{"formula": "orthorhombic ordered In0.5Ga0.5Se0.25Te0.75", "sg": "Fmm2, #42", "case": "-1.2% biaxial strain in the (001) plane", "xc": "DFT (PBE)", "lattice constant a [Å]": 6.633, "lattice constant b [Å]": 11.82, "lattice constant c [Å]": 12.17, "density [g/cm³]": 5.784, "mean distance to the nearest neighbour [Å]": 2.757, "shortest distance from Ga to its first shell of neighbours [Å]": 2.463}
{"formula": "MoO3", "case": "freestanding sheet", "xc": "DFT (PBEsol)", "hole mass (harmonic mean over directions) [m_e]": 1.182}
{"formula": "cubic perovskite PbBaO3", "xc": "TPSS", "computed band gap [eV]": 0.00}
{"formula": "Co3NiAl4", "sg": "R3", "case": "-0.5% uniaxial strain along [11-20]", "xc": "DFT (PBE)", "volume [Å³ per atom]": 12.2}
{"formula": "α-Si3N4", "sg": "P31c, #159", "case": "+1.8% shear strain between [0001] and [1-100]", "xc": "GFN1-xTB (tight binding)", "energy relative to the unstrained cell [meV/atom]": 0.949, "shear stress [GPa]": 1.479}
{"formula": "Pb3C2Ge", "sg": "Cm", "xc": "DFT (PBEsol)", "density [g/cm³]": 8.945, "mean distance to the nearest neighbour [Å]": 2.373, "lattice constant a [Å]": 17.45, "lattice constant b [Å]": 3.874, "lattice constant c [Å]": 8.078, "β of the conventional cell [°]": 102.4}
{"formula": "Cd4S2SeTe", "sg": "Pmmm", "xc": "DFT (PBEsol)", "formation energy [eV per atom]": -0.40}
{"formula": "Au", "xc": "DFT (PBEsol)", "elastic constant C44 [GPa]": 35.45, "measured": "C44 42 GPa (fcc, 298 K)"}
{"formula": "beta′-ZnAg", "sg": "Pm-3m, #221", "xc": "DFT (PBE)", "volume [Å³ per atom]": 16.3, "measured": "volume 15.72 Å³/atom (diffraction)"}
{"formula": "monoclinic VLaS4", "sg": "P2/m, #10", "case": "on the lattice of LaVSe4", "xc": "DFT (LDA)", "density of states within about 0.2 eV of the Fermi level [states/eV per atom]": 0.669, "spin polarisation near the Fermi level [%]": 86.58, "largest spin moment on one atom [μB]": 2.068}
{"formula": "rhombohedral Sn2Ag3Li3", "sg": "R3m, #160", "xc": "DFT (PBE)", "density of states within about 0.2 eV of the Fermi level [states/eV per atom]": 0.258}
{"formula": "orthorhombic MnBaOF4", "sg": "Fdd2, #43", "xc": "PBE+U", "lattice constant a [Å]": 7.565, "lattice constant b [Å]": 27.89, "lattice constant c [Å]": 7.782}